We ran DFT-r2SCAN on MnFeO3 in R3 and found that its site magnetic moment (max.) is 3.89 μB, its magnetization is 0.24 T and its energy change from FM to the most stable non-FM ordering is -199 meV per magnetic atom. We ran DFT-r2SCAN on GdBiCr2O6 in Pmc21 (remark: the magnetic order is undecided) and found that its site magnetic moment (max.) is 6.86 μB, its magnetization is 0.00 T and its energy change from FM to the most stable non-FM ordering is -32 meV per magnetic atom. In the lab, FeCl3 (R-3) shows an ordered moment of 4.3 μB (for Fe, 4.2 K, neutron diffraction). We ran r²SCAN+U+rVV10 on iron trichloride (FeCl3) in Imm2 and found that its site magnetic moment (max.) is 3.82 μB, its magnetization is 0.00 T and its energy change from FM to the most stable non-FM ordering is -45 meV per magnetic atom. We ran DFT-r2SCAN on Fe3Zn in Fm-3m and found that its site magnetic moment (max.) is 2.89 μB, its magnetization is 1.90 T, its absolute spin polarisation at the Fermi level is 18 % and its energy change from FM to the most stable non-FM ordering is 123.7 meV per magnetic atom. In the lab, LiLa2OsO6 (P21/c) shows an ordered moment of 1.81 μB (for Os, at 3.5 K, by neutron diffraction, on a powder). We ran DFT-HSE06 on LiLa2OsO6 in C2/m and found that its site magnetic moment (max.) is 1.39 μB, its magnetization is 0.00 T and its energy change from FM to the most stable non-FM ordering is -38 meV per magnetic atom. When CsFeCu3As2 in P21/m is calculated with r²SCAN+rVV10 (remark: the magnetic order is undecided), the site magnetic moment (max.) is 2.96 μB, the magnetization is 0.00 T, the absolute spin polarisation at the Fermi level is 0.0 % and the energy change from FM to the most stable non-FM ordering is -1 meV per magnetic atom. When NaUOsO6 in P21 is calculated with DFT-r2SCAN, the site magnetic moment (max.) is 1.15 μB, the magnetization is 0.00 T and the energy change from FM to the most stable non-FM ordering is -90.2 meV per magnetic atom. When CsCr4O8 in I4/m is calculated with r²SCAN+U, the site magnetic moment (max.) is 2.03 μB, the magnetization is 0.71 T, the absolute spin polarisation at the Fermi level is 100 % and the energy change from FM to the most stable non-FM ordering is 35 meV per magnetic atom. When Re4CoOs3 in Amm2 is calculated with DFT-r2SCAN, the site magnetic moment (max.) is 0.80 μB, the magnetization is 0.00 T, the absolute spin polarisation at the Fermi level is 0.0 % and the energy change from FM to the most stable non-FM ordering is -0.5 meV per magnetic atom. We ran DFT-r2SCAN on Pa2TiO6 in C2/c and found that its site magnetic moment (max.) is 0.54 μB, its magnetization is 0.21 T and its absolute spin polarisation at the Fermi level is 100 %. We ran DFT-r2SCAN on VFeP in Pnma and found that its site magnetic moment (max.) is 0.66 μB, its magnetization is 0.00 T, its absolute spin polarisation at the Fermi level is 0.0 % and its energy change from FM to the most stable non-FM ordering is -7 meV per magnetic atom. When K2CuO2 in Immm is calculated with DFT-r2SCAN, the site magnetic moment (max.) is 0.59 μB, the magnetization is 0.00 T and the energy change from FM to the most stable non-FM ordering is -9 meV per magnetic atom. When KFe3O6 in Cmcm is calculated with r²SCAN+U, the site magnetic moment (max.) is 3.95 μB, the magnetization is 0.00 T and the energy change from FM to the most stable non-FM ordering is -29 meV per magnetic atom. We ran r²SCAN+U on RbMnCl4 in P2/c and found that its site magnetic moment (max.) is 3.75 μB, its magnetization is 0.00 T and its energy change from FM to the most stable non-FM ordering is -5 meV per magnetic atom. When caesium chromium tribromide (CsCrBr3) in C2/c is calculated with r²SCAN+U, the site magnetic moment (max.) is 3.57 μB, the magnetization is 0.00 T and the energy change from FM to the most stable non-FM ordering is -23 meV per magnetic atom. When PrMgCo4 in F-43m is calculated with DFT-r2SCAN (remark: 4f moments left out), the site magnetic moment (max.) is 1.72 μB, the magnetization is 0.72 T, the absolute spin polarisation at the Fermi level is 65 % and the energy change from FM to the most stable non-FM ordering is 37 meV per magnetic atom. When FeBrCl2 in C2/m is calculated with r²SCAN+rVV10, the site magnetic moment (max.) is 3.93 μB, the magnetization is 0.00 T and the energy change from FM to the most stable non-FM ordering is -10 meV per magnetic atom. When Zn3FeTe4 in P-43m is calculated with DFT-PBE, the site magnetic moment (max.) is 3.13 μB, the magnetization is 0.00 T, the absolute spin polarisation at the Fermi level is 0.0 % and the energy change from FM to the most stable non-FM ordering is -22 meV per magnetic atom. When Np3Pd2BiAs2 in R-3m is calculated with DFT-PBE, the site magnetic moment (max.) is 3.76 μB, the magnetization is 0.74 T, the absolute spin polarisation at the Fermi level is 100 % and the energy change from FM to the most stable non-FM ordering is 18 meV per magnetic atom. Experimentally, CrO2 (P42/mnm) has a saturation magnetisation of 0.647 T (298 K). When chromium(IV) oxide (CrO2) in I41/amd is calculated with r²SCAN+U, the site magnetic moment (max.) is 1.89 μB, the magnetization is 0.74 T, the absolute spin polarisation at the Fermi level is 100 % and the energy change from FM to the most stable non-FM ordering is 92.5 meV per magnetic atom. We ran r²SCAN+U+rVV10 on V3O5(OH) in Cm and found that its site magnetic moment (max.) is 1.40 μB, its magnetization is 0.49 T and its energy change from FM to the most stable non-FM ordering is 3.9 meV per magnetic atom. We ran r²SCAN+rVV10 on NiSc7Br12 in R-3 (remark: the magnetic order is undecided) and found that its site magnetic moment (max.) is 0.50 μB, its magnetization is 0.02 T and its energy change from FM to the most stable non-FM ordering is 1 meV per magnetic atom. We ran DFT-r2SCAN on Cs3MoO3 in C2/m and found that its site magnetic moment (max.) is 0.49 μB, its magnetization is 0.00 T and its energy change from FM to the most stable non-FM ordering is -83 meV per magnetic atom. When Mn4Co4BP3 in Pm is calculated with DFT-r2SCAN, the site magnetic moment (max.) is 3.29 μB, the magnetization is 1.25 T, the absolute spin polarisation at the Fermi level is 45 % and the energy change from FM to the most stable non-FM ordering is 16 meV per magnetic atom.